First-principles data

formula & symmetry & system & theory & remark & result & measured \\
\hline
OsO$_4$ & C2/c & - & HSEsol & - & formation energy -0.77 eV per atom & formation enthalpy -94.2 kcal/mol (yellow, 298 K) \\
Zn$_2$MoO$_4$(TeO$_3$) & P2$_1$ & based on the r2SCAN crystal structure & G0W0 from HSE06 & - & computed band gap 6.12 eV & - \\
rock salt LiCl & - & - & HSEsol & - & static dielectric constant 11.6 & static permittivity 11.95 \\
C49 ZrSi$_2$ & - & - & HSEsol & - & lattice constant a 3.667 Å; lattice constant b 14.613 Å; lattice constant c 3.637 Å & a = 3.698, b = 14.761, c = 3.665 Å (X-ray powder diffraction, on the paper's own axes) \\
beta-RuP$_4$ & P-1 & - & AM05 & - & volume 15.2 Å³ per atom & volume 15.44 Å³/atom (diffraction) \\
SrB$_4$O$_7$ & Pmn2$_1$ & - & HSEsol & - & computed least direct gap 9.57 eV & - \\
B11 TiAu & P4/nmm & - & vdW-DF-cx & - & lattice constant a 3.311 Å; lattice constant c 6.022 Å & a = 3.335, c = 6.028 Å \\
GdRu$_2$ & P6$_3$/mmc & - & vdW-DF2 & - & lattice constant a 5.399 Å; lattice constant c 9.282 Å & a = 5.271, c = 8.904 Å (MgZn2 type) \\
B2 ScIr & Pm-3m & - & rev-vdW-DF2 & - & formation energy -1.06 eV per atom & formation enthalpy -179.4 kJ/mol (powder, direct synthesis calorimetry) \\
sulvanite Cu$_3$NbSe$_4$ & P-43m & - & r²SCAN & - & computed least direct gap 1.98 eV & smallest direct gap 2.45 eV (powder, optical absorption) \\
YCd4O(BO3)3 & Cm & - & revTPSS & - & lattice constant a 7.947 Å; lattice constant b 15.732 Å; lattice constant c 3.501 Å; cell angle β 99.97 degrees & - \\
barringerite (Fe$_2$P) & - & - & AM05 & - & elastic constant C33 401 GPa; elastic constant C44 152 GPa; elastic constant C66 102 GPa & - \\
Pb$_2$Nb$_2$O$_3$(SeO$_3$)$_4$ & C2/c & - & HSEsol & - & volume 15.3 Å³ per atom & volume 15.45 Å³/atom (293 K, diffraction) \\
pyrite-type MnTe$_2$ & - & - & LAK & in its own antiferromagnetic order & net magnetic moment 0.00 μB per atom & - \\
ThO2 & Fm-3m & - & optB88-vdW & - & lattice constant a 5.617 Å & a = 5.6 Å \\
tetragonal BiOBr & - & at the r2SCAN+rVV10 geometry & B3LYP & it relaxed far from the starting structure & computed band gap 3.49 eV & band gap 2.83 eV (powder, diffuse reflectance) \\
Fe$_2$BP$_3$O$_{12}$ & P6$_3$/m & - & r²SCAN & - & cohesive energy 5.55 eV per atom & - \\
hexagonal Sc$_3$In & P6$_3$/mmc & - & optB86b-vdW & - & formation energy -0.32 eV per atom & - \\
YAG (Y$_3$Al$_5$O$_{12}$) & - & - & LAK & - & elastic constant C33 336 GPa; elastic constant C44 116 GPa; elastic constant C66 116 GPa & C44 115 GPa (cubic) \\
CaV$_2$O$_6$ & C2/m & - & revPBE+D3 & it relaxed far from the starting structure & volume 12.4 Å³ per atom & - \\
pyrite-type SiP$_2$ & Pa-3 & - & B3LYP & - & volume 16.1 Å³ per atom & volume 15.36 Å³/atom (diffraction) \\
Cu2NiSn & Fm-3m & - & PBE+D3 & - & volume 13.4 Å³ per atom & volume 13.26 Å³/atom (diffraction) \\
half-Heusler LaPdBi & - & - & vdW-DF3-opt2 & - & elastic constant C33 132 GPa; elastic constant C44 28.8 GPa; elastic constant C66 28.8 GPa & - \\
cubic RbBH$_4$ & F-43m & - & B3LYP & - & computed least direct gap 7.79 eV & - \\
L10 FePt & P4/mmm & - & LAK & - & formation energy -0.38 eV per atom & formation enthalpy -45.9 kJ/mol (give or take 0.02) \\
NaYTe4O10 & P42/nbc & - & r²SCANh & - & computed band gap 4.51 eV & - \\
B1 TiC & - & - & r²SCAN0 & - & volume 10.0 Å³ per atom & volume 10.13 Å³/atom (diffraction) \\
InGaO$_3$ II & - & - & GGA-PBEsol & - & volume 11.6 Å³ per atom & volume 11.42 Å³/atom (diffraction) \\
rhombohedral Ni$_3$S$_2$ & - & - & MS2 & - & spin moment of Ni 0.39 μB & - \\
Bi2Ga4O9 & Pbam & - & rVV10 & - & bulk modulus 90 GPa & bulk modulus 102 GPa (synchrotron powder XRD in diamond anvil cell) \\
Rh2S3 & Pbcn & - & rVV10 & - & volume 16.5 Å³ per atom & volume 15.54 Å³/atom (diffraction) \\
orpiment (As$_2$S$_3$) & P2$_1$/c & - & HSE06+D3 & - & volume 21.8 Å³ per atom & volume 23.14 Å³/atom (diffraction) \\